Calculated properties

Sc<sub>5</sub>Ge<sub>3</sub> (No. 193) by HSE => near-Fermi-level density of states (DOS, window half-width ≈ 0.4 eV) 0.419 states/eV per atom
Ca<sub>2</sub>RhPdN (No. 123) by optPBE-vdW => near-Fermi-level density of states (DOS, window half-width ≈ 0.4 eV) 0.441 states/eV per atom
B1 yttrium(III) nitride by PET-OMat-S (machine-learned potential) => atomic volume 14.7 Å3/atom; vs experiment: volume 14.65 Å³/atom (diffraction)
LaNi<sub>6</sub>Si<sub>4</sub> (No. 187), indium atom occupying a silicon lattice site (9-fold site), 1 in every 12 substituted by LDA (remark: doubtful: it includes the strain energy of another functional's geometry) => ΔE<sub>sub</sub> 1.96 eV
Ti<sub>2</sub>FeIn, thin (110)-oriented layer, slab thickness of about 8 Å, indexed in the ordered cell, In atoms nearest the surface replaced with Al by SCAN+rVV10 => near-Fermi-level density of states (DOS, window half-width ≈ 0.2 eV) 0.914 states/eV per atom
Ti<sub>6</sub>PtGe<sub>2</sub> (No. 189), neutral antisite platinum on the titanium sublattice (6-fold site), 27-atom cell, μ<sub>i</sub> = μ<sub>i</sub>(pure element) by optPBE-vdW (remark: doubtful: it includes the strain energy of another functional's geometry) => E<sub>form</sub> -0.40 eV
B<sub>4</sub>PAs<sub>2</sub>Sb (No. 160), (11-20) surface, d<sub>slab</sub> = 5.1 Å by r2SCAN+rVV10 => WF 5.46 eV
MgCdZn<sub>2</sub>O<sub>4</sub> (No. 65), neutral antisite cadmium on the zinc sublattice, 32 atoms/cell by HSE => average nearest-neighbor outward relaxation at the defect site 0.106 Å, maximum host-atom displacement 0.115 Å
Y<sub>4</sub>Ir<sub>2</sub>Pd (No. 12) by r²SCAN => near-Fermi-level density of states (DOS, window half-width ≈ 0.4 eV) 0.493 states/eV per atom
Ta3NbNi2Si4 (Cm) by BEEF-vdW => near-Fermi-level density of states (DOS, window half-width ≈ 0.4 eV) 0.317 states/eV per atom, E<sub>mix</sub> (ref. Nb<sub>2</sub>NiSi<sub>2</sub> and Ta<sub>2</sub>NiSi<sub>2</sub>, both Immm) -1.454 meV per atom
Y<sub>3</sub>PdAl<sub>3</sub>Si<sub>2</sub> (No. 189) by PET-OMat-S (machine-learned potential) => C<sub>44</sub> 80.23 GPa, Hill-averaged Poisson ratio 0.227, longitudinal acoustic velocity (polycrystalline average) 6.040 km s⁻¹, transverse elastic wave velocity in the polycrystal 3.591 km s⁻¹, Debye temperature derived from elastic moduli 439.6 K
Zn<sub>2</sub>Cl<sub>3</sub>Br (No. 25), cadmium atom occupying a zinc lattice site (next to 2 Br and 2 Cl), 1 in every 8 substituted by r2SCAN+D3(BJ) => ΔE<sub>sub</sub> 0.25 eV